formula, symmetry, system, experiment, method, remark, result
Ba₃IrO₆, #12, -, -, HSE12s, not the ground state, highest spin magnetic moment among all atomic sites 1.540 Bohr magnetons
CoNbO3, R-3, -, -, PBEsol+SOC, -, highest spin magnetic moment among all atomic sites 1.854 Bohr magnetons; maximum absolute local orbital moment 0.151 Bohr magnetons
Rb2VMnF6, Fm-3m, -, -, PBEsol+U, -, highest spin magnetic moment among all atomic sites 4.432 Bohr magnetons
NiSiO₃, #148, "ε_[0001] = -1.5%, uniaxial", -, SCAN, -, highest spin magnetic moment among all atomic sites 1.684 Bohr magnetons
CrSiTe₃, #148, -, "ordered moment = 2.8 μB (rhombohedral van der Waals layered, single crystal, for Cr, 2 K, isothermal magnetization)", optPBE-vdW, -, highest spin magnetic moment among all atomic sites 3.040 Bohr magnetons
Lu3MoO6, R-3, -, -, DFT (PBEsol), -, highest spin magnetic moment among all atomic sites 1.621 Bohr magnetons
Sr₂LaRuO₆, #2, -, -, DFT (PBEsol), not the ground state, highest spin magnetic moment among all atomic sites 1.682 Bohr magnetons
FeF4, Cmmm, "+1.5% uniaxial strain along [100], other dimensions held", -, r2SCAN meta-GGA, not the ground state, highest spin magnetic moment among all atomic sites 3.191 Bohr magnetons
Li₃RhO₄, #65, -, -, HSE06 hybrid DFT, not the ground state, highest spin magnetic moment among all atomic sites 0.984 Bohr magnetons
delafossite CuFeO₂, #166, -, "ordered moment = 4.4 μB (for Fe, by neutron diffraction)", HISS, -, highest spin magnetic moment among all atomic sites 4.240 Bohr magnetons
CoO, #131, cell parameters taken from CrO, "unstrained CoO (NaCl type): ordered moment = 3.8 μB (for Co, low temperature, type 2 structure, moment 11.5 deg from [001], neutron diffraction)", r2SCAN meta-GGA, -, highest spin magnetic moment among all atomic sites 2.592 Bohr magnetons
Mn₆SSe₂Te₃, #6, -, -, r²SCAN+rVV10, not the ground state, highest spin magnetic moment among all atomic sites 4.552 Bohr magnetons